Computed values

Calculations on an In dopant on an Al site in w-AlN (substituted fraction x = 1/24) with HSE06@PBE yield a calculated widest gap near the Fermi level of 4.952 eV and a calculated gap between filled and empty levels of 4.952 eV. As measured, undoped AlN (adamantine, P63mc) has a band gap of 6.2 eV (300 K).
Calculations on InGaAl2N4 (Cm) with DFT-r2SCAN yield a calculated widest gap near the Fermi level of 2.166 eV and a calculated gap between filled and empty levels of 2.166 eV.
Calculations on Li2Si2O5 (Ccc2) with PBEsol+D3 yield a calculated widest gap near the Fermi level of 5.242 eV and a calculated gap between filled and empty levels of 5.242 eV.
With DFT-PBEsol, we obtain for a neutral Ge monovacancy in MgGeSSe (R3m) (28-site supercell) a calculated widest gap near the Fermi level of 1.244 eV and a calculated gap between filled and empty levels of 0.000 eV.
With rSCAN, we obtain for the neutral Ti self-interstitial in TiZr2HfO8 (P-42m) (24-site supercell) a calculated widest gap near the Fermi level of 2.574 eV and a calculated gap between filled and empty levels of 0.791 eV.
Calculations on a Nb dopant on a Ti site in TiHfCl8 (P2) (substituted fraction x = 1/4) with r2SCAN+rVV10 yield a calculated widest gap near the Fermi level of 2.367 eV and a calculated gap between filled and empty levels of 0.241 eV.
Calculations on PbCaF4 (R-3m) (-1% biaxial strain in the (0001) plane ({111} of the parent cubic lattice)) with HSE06@PBE yield a calculated widest gap near the Fermi level of 5.811 eV and a calculated gap between filled and empty levels of 5.811 eV.
With DFT-PBEsol, we obtain for a neutral N monovacancy (next to 1 Na, 2 Sc and 4 Zn) in Zn4ScNaN4 (P2/m) (30-site supercell) a calculated widest gap near the Fermi level of 1.485 eV and a calculated gap between filled and empty levels of 0.000 eV.
With DFT-PBE, we obtain for a Ti dopant on an Al site in AlGaSb2 (R3m) (substituted fraction x = 1/7) a calculated widest gap near the Fermi level of 0.467 eV and a calculated gap between filled and empty levels of 0.000 eV.
Calculations on rhombohedral FeBiO3 with optB88-vdW yield a calculated widest gap near the Fermi level of 0.859 eV and a calculated gap between filled and empty levels of 0.859 eV.
With HSE03, we obtain for HgCd5STe5 (P3m1) a calculated widest gap near the Fermi level of 0.323 eV and a calculated gap between filled and empty levels of 0.323 eV.
With DFT-PBEsol, we obtain for a C dopant on a N site in willemite-II Si3N4 (substituted fraction x = 1/16) a calculated widest gap near the Fermi level of 2.377 eV and a calculated gap between filled and empty levels of 0.738 eV. Experimentally, undoped Si3N4 (amorphous) has a band gap of 5.0 eV (stoichiometric).
With DFT-HSE06, we obtain for a neutral As monovacancy in In3P2As (P3m1) (24-site supercell) a calculated widest gap near the Fermi level of 0.458 eV and a calculated gap between filled and empty levels of 0.000 eV.
With HSE06@PBE, we obtain for CaO (I4/mmm) (with +3% equibiaxial strain applied parallel to (001)) a calculated widest gap near the Fermi level of 5.464 eV and a calculated gap between filled and empty levels of 5.464 eV. Experimentally, unstrained CaO (Fm-3m) has a band gap of 6.9 eV (direct, from optical data).
Calculations on InAlO3 (R3c) with HSE06@PBE yield a calculated widest gap near the Fermi level of 3.804 eV and a calculated gap between filled and empty levels of 3.804 eV.
Calculations on a neutral S vacancy (next to 3 In) in In3GaSe2S2 (P3m1) (32-atom cell) with DFT (LDA) yield a calculated widest gap near the Fermi level of 0.433 eV and a calculated gap between filled and empty levels of 0.433 eV.
Calculations on Cd4MgSSe4 (Imm2) with SCAN yield a calculated widest gap near the Fermi level of 1.335 eV and a calculated gap between filled and empty levels of 1.335 eV.
Calculations on a neutral In monovacancy (site 1 of 2) in Al3In2Sb5 (Cm) (30-site supercell) with r2SCAN+D4 (remark: doubtful: the moment doesn't fit the electron count, so bands are partly filled on this k-mesh) yield a calculated widest gap near the Fermi level of 0.282 eV and a calculated gap between filled and empty levels of 0.000 eV.
With DFT (LDA), we obtain for a neutral Ta vacancy (site 2 of 2) in LiAgTa2O6 (R3) (40-atom cell) a calculated widest gap near the Fermi level of 2.038 eV and a calculated gap between filled and empty levels of 0.000 eV.
With PBE+D3(BJ), we obtain for a neutral Mo-on-W antisite in MoWS2Se2 (P3m1) (24-site supercell) a calculated widest gap near the Fermi level of 0.727 eV and a calculated gap between filled and empty levels of 0.727 eV. Measurements on MoWS2Se2 (alloy, P63/mmc) find an optical gap of 1.74 eV (nanostructure, UV-Vis absorbance).
Calculations on AlFeBi2O6 (R3) with DFT-HSE06 yield a calculated widest gap near the Fermi level of 2.990 eV, a calculated gap between filled and empty levels of 2.990 eV and a largest spin moment on one atom of 4.194 μB.
With HSE06@PBE, we obtain for a neutral Al-on-In antisite in InAl3N4 (P-43m) (32-site supercell) a calculated widest gap near the Fermi level of 3.825 eV and a calculated gap between filled and empty levels of 3.825 eV.
With PBE0, we obtain for In4Se3S (C2/m) a calculated widest gap near the Fermi level of 1.688 eV and a calculated gap between filled and empty levels of 1.688 eV.
With PBE+D3, we obtain for a sheet of BiSbTe3 a calculated widest gap near the Fermi level of 0.779 eV and a calculated gap between filled and empty levels of 0.779 eV.